Computed values

| compound | space group | functional | result | experiment |
|---|---|---|---|---|
| Ge5Si | P21/m, #11 | PET-MAD-S 1.6 (machine-learned potential) | Voigt–Reuss–Hill shear modulus 39.98 GPa; VRH Young's modulus 99.97 GPa; Hill-averaged Poisson ratio 0.250; theoretical Vickers hardness (Hv, empirical model) 6.037 GPa; longitudinal wave speed cL in a polycrystal 4.983 km s⁻¹; shear sound speed (polycrystalline) 2.876 km s⁻¹ | - |
| ordered Hf2NiAs0.25P0.75 | Cm, #8 | MACE-MPA-0 (machine-learned potential) | Voigt–Reuss–Hill shear modulus 77.19 GPa; VRH Young's modulus 198.3 GPa; highest Γ-point phonon frequency of the simulation cell 322.7 1/cm; E_mix (ref. Hf2NiP and Hf2NiAs, both P21/m) 2.131 meV atom⁻¹; Hill-averaged Poisson ratio 0.284; longitudinal wave speed cL in a polycrystal 4.699 km s⁻¹ | - |
| PtNi2Sn4 | R-3m, #166 | PET-OMat-S (machine-learned potential) | Voigt–Reuss–Hill shear modulus 41.34 GPa; VRH Young's modulus 108.8 GPa; C11 146.5 GPa; C12 86.17 GPa; C13 63.74 GPa; C33 165.8 GPa | - |
| Mg6Te5Se | C2/m | HSE12 | Voigt–Reuss–Hill shear modulus 35.22 GPa; VRH Young's modulus 86.50 GPa; highest Γ-point phonon frequency of the simulation cell 295.2 1/cm; E_mix (ref. MgSe and MgTe, both Fm-3m) 14.58 meV atom⁻¹; Hill-averaged Poisson ratio 0.228; longitudinal wave speed cL in a polycrystal 4.581 km s⁻¹ | - |
| ordered Ba0.5Sr0.25Ca0.25Te | P2/m, #10 | MACE-MPA-0 (machine-learned potential) | Voigt–Reuss–Hill shear modulus 20.54 GPa; VRH Young's modulus 51.03 GPa; Hill-averaged Poisson ratio 0.242; longitudinal wave speed cL in a polycrystal 3.554 km s⁻¹; shear sound speed (polycrystalline) 2.073 km s⁻¹; Debye temperature from elastic constants 200.8 K | - |
| Co6PdPt3Ni6 | Fmm2, #42 | EAM (force field) | Voigt–Reuss–Hill shear modulus 60.84 GPa; VRH Young's modulus 165.2 GPa; highest Γ-point phonon frequency of the simulation cell 289.6 1/cm; E_mix (ref. Co3Pt2Ni3 and Co3Pd2Ni3, both Pmmm) 3.134 meV atom⁻¹; Hill-averaged Poisson ratio 0.358; longitudinal wave speed cL in a polycrystal 4.721 km s⁻¹ | - |
| Ag6Cu | R-3m | PET-MAD-S 1.6 (machine-learned potential) | Voigt–Reuss–Hill shear modulus 33.48 GPa; VRH Young's modulus 89.68 GPa; C11 148.8 GPa; C12 71.99 GPa; C13 60.19 GPa; C33 154.1 GPa | - |
| PbBiO2F | P21/m | PBEsol | Voigt–Reuss–Hill shear modulus 17.19 GPa; VRH Young's modulus 46.65 GPa; Hill-averaged Poisson ratio 0.356; longitudinal wave speed cL in a polycrystal 3.000 km s⁻¹; shear sound speed (polycrystalline) 1.417 km s⁻¹ | - |
| YPdSn | P-62m, #189 | PET-OMAD-S (machine-learned potential) | Voigt–Reuss–Hill shear modulus 39.46 GPa; VRH Young's modulus 104.5 GPa; C11 154.1 GPa; C12 64.57 GPa; C13 86.58 GPa; C33 113.7 GPa | - |
| Au2GeBi2 | P-1 | SevenNet-l3i5 (machine-learned potential) | Voigt–Reuss–Hill shear modulus 8.05 GPa; VRH Young's modulus 23.02 GPa; Hill-averaged Poisson ratio 0.430; longitudinal wave speed cL in a polycrystal 2.345 km s⁻¹; shear sound speed (polycrystalline) 0.823 km s⁻¹; Debye temperature from elastic constants 95.62 K | - |
| Mo6NiRh | Pm-3 | PET-OMat-S (machine-learned potential) | Voigt–Reuss–Hill shear modulus 78.80 GPa; VRH Young's modulus 213.1 GPa; highest Γ-point phonon frequency of the simulation cell 271.0 1/cm; E_mix (ref. Mo3Rh and Mo3Ni, both Pm-3n) -1.772 meV atom⁻¹; Hill-averaged Poisson ratio 0.352; longitudinal wave speed cL in a polycrystal 5.803 km s⁻¹ | - |
| calcium titanate-type MgAl2O4 | - | r2SCAN | Voigt–Reuss–Hill shear modulus 137.5 GPa; VRH Young's modulus 341.7 GPa; Hill-averaged Poisson ratio 0.243; longitudinal wave speed cL in a polycrystal 10.09 km s⁻¹; shear sound speed (polycrystalline) 5.880 km s⁻¹; Debye temperature from elastic constants 952.0 K | MgAl2O4 (Fd-3m): shear modulus = 107.8 GPa (293 K, resonant sphere technique), Young's modulus = 272 GPa (294 K, impulse excitation of vibration), Poisson's ratio = 0.28 (300 K, isotropic, derived from measured elastic moduli); MgAl2O4 (spinel, Fd-3m): longitudinal speed of sound = 9.712 km/s, transverse speed of sound = 5.49 km/s (298 K, zero-pressure intercept of fit to high-pressure data, sideband fluorescence), Debye temperature = 863 K (single crystal, 298 K, from elastic constants, Hill average from single-crystal elastic constants, ultrasonic pulse) |